Task: estimate the DFT-r2SCAN result for the C54 TiSi2(001) surface in No. 70 (thickness t = 8.5 Å).
Answer: density of states within about 0.2 eV of the Fermi energy 0.681 states/eV per atom

Task: estimate the rev-vdW-DF2 result for a sheet of alpha-SnSe in Pnma (1 layer).
Answer: nearest-neighbor distance averaged over all atoms 2.725 Å, thickness d from the bottommost to the topmost atom 2.805 Å, a-axis lattice constant 4.264 Å and unit-cell edge length b 4.367 Å

Task: estimate the DFT-PBEsol result for BeHgZn2Te4 in No. 6.
Answer: a-axis lattice constant 7.047 Å, unit-cell edge length b 4.267 Å and c 7.423 Å

As measured, MgZnO2 (alloy, P63mc) has a band gap of 4.5 eV (film).
Q: What does DFT-PBEsol give for a neutral O interstitial in MgZnO2 in R3m (28-atom cell)?
A: The calculated width of the largest electronic gap close to EF is 1.785 eV and the calculated HOMO-LUMO gap is 1.785 eV.